Simulation summary

formula & space group & system & method & remark & atomic volume [Å³/atom] & observed \\
\hline
orthorhombic CsRb$_{2}$AuF$_{4}$ & Imm2, No. 44 & - & r²SCAN+D3(BJ) & - & 21.5 & - \\
tetragonal Nb$_{3}$Mo$_{2}$Pd & P4/mmm, No. 123 & - & PET-MAD-S 1.6 (machine-learned potential) & - & 16.8 & - \\
rhombohedral MgSnTe$_{2}$ & R$\bar{3}$m, No. 166 & under an applied pressure of 2 GPa & HISS & - & 28.1 & - \\
1T-TiSe$_{2}$ & P$\bar{3}$m1, No. 164 & +2.4% [11$\bar{2}$0] uniaxial strain & rVV10 & - & 22.7 & unstrained TiSe2 (P-3m1): volume 21.60 Å³/atom (diffraction) \\
monoclinic ScSb$_{3}$Se$_{4}$TeS & Pm, No. 6 & - & HSE06+D3(BJ) & - & 25.3 & - \\
tetragonal In$_{4}$GaP$_{4}$As & I$\bar{4}$m2, No. 119 & under an applied pressure of 2 GPa & hybrid DFT (HSE06) & - & 24.4 & - \\
monoclinic IrCu$_{2}$ & C2/m, No. 12 & - & DFT (r2SCAN) & - & 12.5 & - \\
trigonal SrMgCo$_{2}$Si$_{2}$ & P$\bar{3}$m1, No. 164 & - & hybrid DFT (HSE06) & doubtful & 18.8 & - \\
monoclinic Hg$_{5}$S$_{2}$SeTe$_{2}$ & C2/m, No. 12 & - & hybrid DFT (HSE06) & - & 24.8 & - \\
WCl3 & R-3c & - & MACE-MPA-0 (machine-learned potential) & - & 22.6 & - \\
orthorhombic Mg$_{2}$ZrO$_{4}$ & Pbam, No. 55 & - & DFT (r2SCAN) & - & 11.5 & - \\
orthorhombic Ti$_{6}$Cd$_{2}$Cu & Fmmm, No. 69 & - & hybrid DFT (HSE06) & - & 17.4 & - \\
LuAl & Pm-3m & -1.6% uniaxial strain along [001] & SCAN+rVV10 & - & 20.5 & - \\
chalcostibite CuSbS$_{2}$ & - & - & PET-OMat-S (machine-learned potential) & - & 21.2 & volume 20.69 Å³/atom (diffraction) \\
orthorhombic TiRu$_{2}$PtAl$_{2}$ & Cmmm, No. 65 & - & r²SCAN+SOC & - & 13.9 & - \\
BaAgBiS3 & P21/m & - & DFT-PBEsol & - & 25.4 & - \\
tetragonal BaYPt$_{2}$ & P4/mmm, No. 123 & - & HSEsol+SOC & - & 23.6 & - \\
orthorhombic Sb$_{3}$GaN$_{2}$As$_{2}$ & Cmm2, No. 35 & - & DFT-PBEsol & - & 21.2 & - \\
orthorhombic Gd$_{2}$Co$_{2}$SiGe$_{5}$ & Amm2, No. 38 & - & HISS & - & 16.9 & - \\
monoclinic ordered Si$_{0.75}$Ge$_{0.25}$N & Pm, No. 6 & - & hybrid DFT (HSE06) & - & 12.9 & - \\
BaNiZnF6 & P312 & - & LDA+U & - & 14.5 & - \\
SrTiO3 & P21/m & - & DFT (r2SCAN) & - & 16.3 & SrTiO3 (Pm-3m): volume 11.91 Å³/atom (diffraction) \\
tetragonal K$_{2}$NbRuO$_{6}$ & P4/mmm, No. 123 & - & DFT (r2SCAN) & - & 12.3 & - \\
orthorhombic LaCd & Cmcm, No. 63 & - & SG4 & - & 28.2 & LaCd (Pm-3m): volume 29.89 Å³/atom (diffraction) \\
tetragonal AlNiP & I4/mmm, No. 139 & - & DFT-PBEsol & - & 13.0 & - \\
tetragonal KNaZnTe$_{2}$ & I$\bar{4}$m2, No. 119 & - & WC & - & 30.6 & - \\
trigonal BaSi2 & P-3m1 & +1.2% uniaxial strain along [0001] & DFT-PBEsol & - & 24.8 & unstrained BaSi2 (P-3m1): volume 25.20 Å³/atom (diffraction) \\
alpha-quartz SiO$_{2}$ & P3$_{2}$21, No. 154 & under an applied pressure of 4.5 GPa & TPSS & - & 12.0 & SiO2 (P3221) at ambient pressure: volume 13.03 Å³/atom (diffraction) \\
rhombohedral Mg$_{2}$CdHg$_{2}$Te$_{5}$ & R3m, No. 160 & - & DFT (r2SCAN) & - & 34.8 & - \\
orthorhombic Hf$_{2}$ZrMoSi$_{2}$ & Fmm2, No. 42 & - & DFT-PBEsol & - & 17.2 & - \\
orthorhombic Rb$_{2}$AuBr & Cmcm, No. 63 & - & PET-MAD-S 1.6 (machine-learned potential) & - & 39.3 & - \\
ScAgTe2 & P-3m1 & - & DFT (LDA) & - & 24.1 & - \\